First-principles data

Calculations on Sb2Se3S (space group Cm, monoclinic) with SevenNet-0+D3(BJ) (machine-learned potential) yield an enthalpy of formation of -0.3 eV per atom. Calculations on PtCo3Ir (space group R3m, rhombohedral) with r2SCAN yield a total magnetic moment per atom of 1.3 μ_B/atom. Calculations on Lu2MgB6 (space group P6/mmm, hexagonal) (P6/mmm chemical order, 67% hetero-pairs) with r2SCAN yield a calculated bandgap of 0.0 eV. With PBEsol, we obtain for ZrCaSeO6 (space group P312, trigonal) (biaxially strained by -0.8% in the (11-20) plane) a strain energy per atom of 1.018 meV/atom and a mean in-plane stress σ∥ (positive = tensile) of -1.299 GPa. With SevenNet-l3i5 (machine-learned potential), we obtain for ZnCu6O8 (space group Fm-3m, cubic) (uniaxial [111] strain of -0.5%) a strain energy per atom of 0.069 meV/atom and a stress along the uniaxial loading direction (positive for tension) of -0.359 GPa. Calculations on Ga2PdPt3Y2 (space group P3m1, trigonal) with PET-OMAD-S (machine-learned potential) yield an atomic volume of 18 Å³ per atom. Calculations on Zn5Cd3S4Se4 (space group P3m1, trigonal) with vdW-DF3-opt2 yield a calculated bandgap of 0.6 eV. Calculations on Al2InScO6 (space group Cm, monoclinic) (in the unit cell of InGaAl2O6) with WC yield a calculated Eg^dir of 3.046 eV. With r²SCAN+rVV10, we obtain for a sheet of ZrSnS2Se2 (+0.5% biaxial strain in its plane) (remark: doubtful) an ionization potential (IP) of 6.5 eV. Calculations on Na4K2I5Cl (space group C2/m) with HSE06 yield a calculated bandgap of 4.5 eV. Calculations on InAl2Ga2Sb3As2 (space group Cm) with PBEsol yield a DOS within ~0.2 eV of EF of 0.012 states/eV per atom. When BiTlS2 (R-3m) is measured, the volume is 26.59 Å³/atom (295 K, diffraction). Calculations on BiTlS2 (space group R3m, rhombohedral) with TM yield an atomic volume of 27 Å³ per atom. With r2SCAN, we obtain for Na4ZnMgSi2Se8 (space group Amm2, orthorhombic) a calculated bandgap of 1.6 eV. Measurements on unstrained S (native sulfur, Fddd) find a band gap of 2.6 eV (approximate). Calculations on S (space group P3221) (+3% biaxial strain in the (11-20) plane) with r2SCAN yield a calculated bandgap of 2.2 eV. With MEAM (force field), we obtain for NiCo2Fe (space group I-4m2, tetragonal) (biaxially strained by +1.6% in the (001) plane) an atomic volume of 11 Å³ per atom. With HSE06, we obtain for VRuCoGa (space group F-43m) a calculated bandgap of 0.0 eV.